crystal  space group  system  method  remark  result  lab value
BiInSb2Te6  Pm  -  SevenNet-0+D3(BJ) (machine-learned potential)  -  E_form -0.2 eV per atom  -
MgMoO6Sc2  R3  -  TM  -  largest local spin magnetic moment μ_spin 1.555 μ_B  -
Ba2CaMoO6  C2/m  (010) surface, 8.8 Å film  HSE  -  ionization potential (IP) 6.1 eV  -
CaNiPt3O8  R-3m  neutral Ni-on-Pt antisite, 26-atom cell  GGA-PBEsol  -  cell spin magnetic moment 4 μ_B; largest local spin magnetic moment μ_spin 1.577 μ_B  -
Br5ClLa4  C2/m  neutral La-site vacancy (next to 4 Br and 2 Cl), 30-atom cell, from the pure elements  LDA  doubtful: it includes the strain energy of another functional's geometry  energy of formation 0.5 eV  -
CrF5K2O  Cmcm  S atom occupying a F lattice site (site 2 of 3), 10% S  r2SCAN+rVV10  -  cell spin magnetic moment 3 μ_B; largest local spin magnetic moment μ_spin 1.031 μ_B  -
CdCs2GeTe4  I-42m  -  r²SCAN  -  computed band gap Eg 1.1 eV  -
N2WZn (11-20) surface  P6_3/mmc  5.8 Å film  r2SCAN+SOC  -  E_vac − E_CBM 3.7 eV  -
FeMnO6Sr2  P4/mmm  -  r²SCAN  doubtful  spin polarization near EF 40.27 %  -
BiSc2Se (10-10) surface  R-3m  4.6 Å film  PET-MAD-S 1.6 (machine-learned potential)  -  surface energy γ 0.8 J m-2  -
Sb2SeTe2  P-1  -  PET-OMAD-S+D3(BJ) (machine-learned potential)  -  bulk elastic modulus 48 GPa  Sb2SeTe2 (R-3m): bulk modulus = 44 GPa (powder, high-pressure X-ray diffraction)
Ag3Te2 (101) surface  P-42_1m  8.3 Å film  HSE03  doubtful: it includes the strain energy of another functional's geometry  surface energy γ 0.2 J m-2  -